Calculated properties

At the MACE-MPA-0 (machine-learned potential) level, In₆WO₁₂ in R-3 shows an average volume per atom of 12.9 Å3/atom. In the lab, it shows a volume of 12.19 Å³/atom (diffraction).
According to MACE-MPA-0 (machine-learned potential), MgSiO3 in C2/m has an average volume per atom of 10.4 Å3/atom. Experimentally, MgSiO3 (Pbca) has a volume of 10.39 Å³/atom (diffraction).
At the r2SCAN meta-GGA level, mercury gallium sulfide (HgGa₂S₄) in Ama2 (ε_biax = +1.2% in the (001) plane) shows an average volume per atom of 23.2 Å3/atom. When unstrained HgGa2S4 (I-4) is measured, the volume is 22.21 Å³/atom (diffraction).
According to PBE+U, LiTlCr4O9 in C2/m has an average volume per atom of 13.0 Å3/atom.
According to GGA-PBEsol, MgSnSb₂ in Ima2 has an average volume per atom of 26.8 Å3/atom.
According to PET-OMAD-S (machine-learned potential), TiVN₂ in R-3m has an average volume per atom of 8.8 Å3/atom.
At the r²SCAN+rVV10 level, Be₃CdO₄ in I-42m shows an average volume per atom of 8.7 Å3/atom.
At the Stillinger-Weber (force field) level, ordered Cd₀.₅Hg₀.₅Te in Pmn2₁ shows an average volume per atom of 33.8 Å3/atom.
According to DFT-LDA, cadmium germanium nitride (CdGeN₂) in R3m (at p = 12 GPa) has an average volume per atom of 12.3 Å3/atom.
According to GGA-PBE, BaPbHf₂O₆ in P4/mmm (ε_biax = -2.4% in the (001) plane) has an average volume per atom of 14.2 Å3/atom.
At the DFT-LDA level, KSb2 in C2/m shows an average volume per atom of 35.5 Å3/atom.
According to rVV10, HfZrSe₂Te₂ in P2/m has an average volume per atom of 28.9 Å3/atom.